Compound, Space group, Case, Functional, Remark, Result, experiment
PbSb2O6-type MnSb2O6, -, "Bi_{Sb}, 25% Bi substitution", r²SCANh, -, calculated widest gap near the Fermi level 1.298 eV; calculated gap between filled and empty levels 1.298 eV; net spin moment of the cell 10 μB; largest spin moment on one atom 4.505 μB, "MnSb2O6 (P321): band gap 1.78 eV (nanostructure, photoacoustic spectroscopy)"
CaNi2P2O8, "R-3, rhombohedral", "neutral V_{Ca}, relative to the pure elements, supercell of 52 atoms", r2SCAN meta-GGA, -, formation energy 9.89 eV, -
Rb2FeI4, "P21, monoclinic", "neutral V_{I} (site 1 of 4), relative to the pure elements, supercell of 28 atoms", r2SCAN meta-GGA, -, formation energy 2.49 eV, -
CaZnIn5, "P4/mmm, tetragonal", "Pb_{In} (12-fold site), site fraction 1/20", r²SCAN+rVV10+SOC, -, density of states within about 0.4 eV of the Fermi level 0.377 states/eV per atom, -
K2TlInAu4I8, P222, -, r2SCAN meta-GGA, -, formation energy -0.74 eV/atom, -
Ta4AlGe, "P4/mcc, tetragonal", "Ti_{Ta}, site fraction 1/16", GGA-PBEsol, -, substitution energy -0.37 eV, -
low cristobalite (SiO2), -, "Nb_{Si}, 6.25% Nb substitution", GGA-PBEsol, -, net spin moment of the cell 1 μB; largest spin moment on one atom 0.472 μB, -
IrIn2O6, "P42/mnm, tetragonal", "(001) surface plane, 4.9 Å thick film", HSE06 hybrid DFT, -, ionization energy 5.37 eV, -
Ba3Al2GeSi, "Imm2, orthorhombic", -, GGA-PBEsol, without LO-TO splitting, highest zone-center phonon frequency 359 cm-1, -
NiCuAl3, "P3m1, trigonal", -, MACE-MPA-0 (machine-learned potential), -, shear modulus (Hill average) 77.48 GPa; Young's modulus (Hill average) 194.0 GPa; elastic constant C11 225.3 GPa; elastic constant C12 82.68 GPa; elastic constant C13 67.85 GPa; elastic constant C33 288.3 GPa, -
Y5NiAu4, P4/mmm, "(110) surface, 9.9 Å film", DFT-LDA, -, calculated band gap 0.00 eV, -
Ga4N3P, "R3m, rhombohedral", "(11-20) surface plane, 5.0 Å thick film", PET-OMat-S (machine-learned potential), -, surface energy 1.02 J/m2, -
Ca2CrNbO6, P21/c, -, PBEsol+DMFT, not the ground state, largest lasting moment of a d shell in the paramagnet 2.896 μB; largest instantaneous moment of a d shell 3.045 μB, -
Sc2CoSi2, "C2/m, monoclinic", "(010) surface plane, 5.9 Å thick film", r2SCAN meta-GGA, -, surface energy 2.14 J/m2, -
TiPt5P, "P4/mmm, tetragonal", -, r2SCAN meta-GGA, -, volume 15.2 Å³/atom, -
CsScCdBr6, "P312, trigonal", "(11-20) surface plane, 3.5 Å thick film", GGA-PBEsol, -, electron affinity 3.25 eV, -
Mg2Cd3S2Se3, Cm, -, DD-RSH-CAM, -, calculated widest gap near the Fermi level 2.596 eV; calculated gap between filled and empty levels 2.596 eV, -
ZrGeO4, I41/amd, -, rigid-ion Morse (force field), -, volume 11.8 Å³/atom, ZrGeO4 (I41/a): volume 10.41 Å³/atom (diffraction)
RbK2Cu3As2, R-3m, "neutral Rb vacancy, 32-atom cell, from the pure elements", GGA-PBEsol, -, formation energy 1.69 eV, -
FeZrBr6, "C2/m, monoclinic", "In_{Fe}, site fraction 1/4", PET-OMat-S (machine-learned potential), doubtful: it includes the strain energy of another functional's geometry, substitution energy -0.81 eV, -
Ag2Zn4AlGaO8, Amm2, -, MACE-MPA-0 (machine-learned potential), -, bulk modulus 115 GPa, -
hcp Cu, -, -, r2SCAN meta-GGA, -, lattice constant a 2.534 Å; lattice constant c 4.135 Å; density 9.179 g/cm³; mean distance to the nearest neighbour 2.533 Å; mean distance from Cu to its 12 nearest neighbours 2.533 Å, "Cu (cubic, Fm-3m): density 8.93 g/cm³ (298 K)"
PtPd8Sn2, -, "(001)-oriented slab, around 12 Å in thickness, indices relative to the ordered structure's axes", HSE06 hybrid DFT, -, work function 4.83 eV, -
TaVCrC2, "R3m, rhombohedral", -, r2SCAN meta-GGA, -, formation energy -0.38 eV/atom, -
CsAgCl3, "I4/mmm, tetragonal", "neutral C_{i}, relative to the pure elements, supercell of 40 atoms", r2SCAN meta-GGA, -, formation energy 3.27 eV, -
ZrPdSn, "P63/mmc, hexagonal", "neutral V_{Pd}, relative to the pure elements, supercell of 36 atoms", PET-MAD-S 1.6 (machine-learned potential), -, formation energy 1.63 eV, -
CaCrMoO6, Cm, -, PBEsol+DMFT, "doubtful: differences from other cells or methods may come from unequal k-meshes, smearings or other settings", calculated band gap 0.00 eV, -
AuAg12Sn3, Amm2, "Ga substituting for Sn (site 1 of 2), 1 in 6", r²SCAN+SOC, -, density of states within about 0.4 eV of the Fermi level 0.285 states/eV per atom, -
Sc4PtNi3, "R-3m, rhombohedral", "(11-20) surface plane, 6.7 Å thick film", r2SCAN meta-GGA, doubtful, density of states within about 0.2 eV of the Fermi level 0.743 states/eV per atom, -
Rb2MoCl4Br2, "I4/mmm, tetragonal", -, r2SCAN meta-GGA, -, largest spin moment on one atom 1.503 μB, -
Pb3SnSe3Te, "P4mm, tetragonal", "(110) surface plane, 15.7 Å thick film", HISS, -, ionization energy 4.33 eV, -
PbBi2TeSe3, "P2/m, monoclinic", -, r²SCAN+rVV10, -, volume 30.6 Å³/atom, -